Calculated properties

Compound & Symmetry & Theory & Result & experiment \\
\hline
TlAgS & Pnma & PBE & net magnetic moment μ 0.00 μ_B/atom & - \\
LiLa2AuO6 & R-3 & r2SCAN & net magnetic moment μ 0.00 μ_B/atom & - \\
Mg(OH)2·H2O & P2_1 & r2SCAN+D3 & crystallographic density Dx 2.33 g/cm^3; formation energy ΔEcp relative to the most competing phases 48 meV/atom & - \\
Li6YSb3 & Immm & r2SCAN & net magnetic moment μ 0.00 μ_B/atom & - \\
LiRh3 & Imm2 & PBE & V/N 13.6 A^3/atom & - \\
LiNi2OsO6 & Pmn21 & r2SCAN & max. atomic moment 1.46 μ_B; μ0M 0.12 T; absolute value of the spin polarization at EF 98 %; energy of the lowest non-ferromagnetic order relative to the ferromagnetic state -10.1 meV per magnetic atom & - \\
TiTaO4 & Cmmm & PBE & modulus of elasticity in shear 94 GPa; modulus of elasticity 245 GPa & - \\
CuCO2F & I-42m & r2SCAN+D4 & E_form -1.18 eV per atom & - \\
Rb2PbO3 & Cmc2_1 & r2SCAN & ε∞ (r2SCAN) 3.45 & - \\
BaCu2Se2 & I4/mmm & r2SCAN+rVV10 & V/N 21.1 A^3/atom & volume = 21.52 Å³/atom (diffraction) \\
La2Be2TiO7 & P2_1 & r2SCAN & ε∞ (r2SCAN) 3.89 & - \\
Cr5ReB4 & Amm2 & r2SCAN & crystallographic density Dx 8.83 g/cm^3; cohesive energy 5.26 eV per atom; density of states at the Fermi level 0.654 per eV per atom & - \\